Computed values

CsHgN3O6 (R3), -3% biaxial strain in the (0001) plane | PET-OMat-S (machine-learned potential) | total energy per atom referenced to zero strain 3.289 meV atom⁻¹ | direction-averaged in-plane stress σ$_{ip}$ (positive for tension) -1.119 GPa
2H-niobium diselenide, +4.5% uniaxial strain along [1-100], other dimensions held | HSE06+D3(BJ) | calculated band gap 0.0 eV; vs expt.: unstrained NbSe2 (2H, P63/mmc): band gap = 0 eV (a metal, no gap)
SrN$_{6}$ (P2$_{1}$/m, no. 11) | HSE06+BSE | electron–hole binding energy of the lowest direct excitonic state 2.506 eV | R(589 nm) 8.472 % | real part of the complex refractive index at 589 nm 1.821
Ag3AsO4 (P-43n) | DFT-PBEsol | electronic density of states near the Fermi level (within about 0.4 eV) 0.313 states/eV per atom
orthorhombic MnCoGe, +2.25% shear strain between [100] and [001] | DFT-PBEsol | magnetic moment per atom 1.2 μB per atom; vs expt.: unstrained MnCoGe (TiNiSi type, Pnma): saturation moment per atom = 1.38 μB (approximate)
Ba3Ge4 (Immm), at 1.5 GPa | DFT (r2SCAN) | V/N 29 A^3/atom; vs expt.: Ba3Ge4 (Cmmm) at ambient pressure: volume = 31.12 Å³/atom (diffraction)
Ge$_{3}$O$_{4}$ (Pbam, no. 55), +1.12% shear strain between [100] and [010] | hybrid DFT (HSE06) | calculated band gap 2.3 eV
Sc$_{6}$AsN$_{5}$ (P31m, no. 157), +1% biaxial strain in the (0001) plane | DFT (r2SCAN) | V/N 16 A^3/atom
CaSnC$_{2}$O$_{6}$ (R$\bar{3}$, no. 148) | hybrid DFT (HSE06) | strong-absorption onset (α = 10 μm⁻¹) 4.830 eV | R(589 nm) 9.110 % | real part of the complex refractive index at 589 nm 1.865 | extinction coefficient k at 589 nm 0.000 | real part of the complex refractive index at 193 nm 1.914 | extinction coefficient k at 193 nm 0.913
aluminum arsenate (C222$_{1}$, no. 20) | SCAN0 | calculated band gap 7.5 eV
UPt4Ag (F-43m) | rVV10 | calculated band gap 0.0 eV
AgFeSnSe$_{4}$ (Imma, no. 74), -1% biaxial strain in the (001) plane | DFT-PBEsol | cell parameter a 7.274 Å | cell length b 7.645 Å | lattice parameter c 10.98 Å | ρ 6.508 g cm⁻³ | average nearest-neighbor distance ⟨d$_{NN}$⟩ 2.458 Å | shortest center-to-vertex distance in the Ag coordination polyhedron 2.560 Å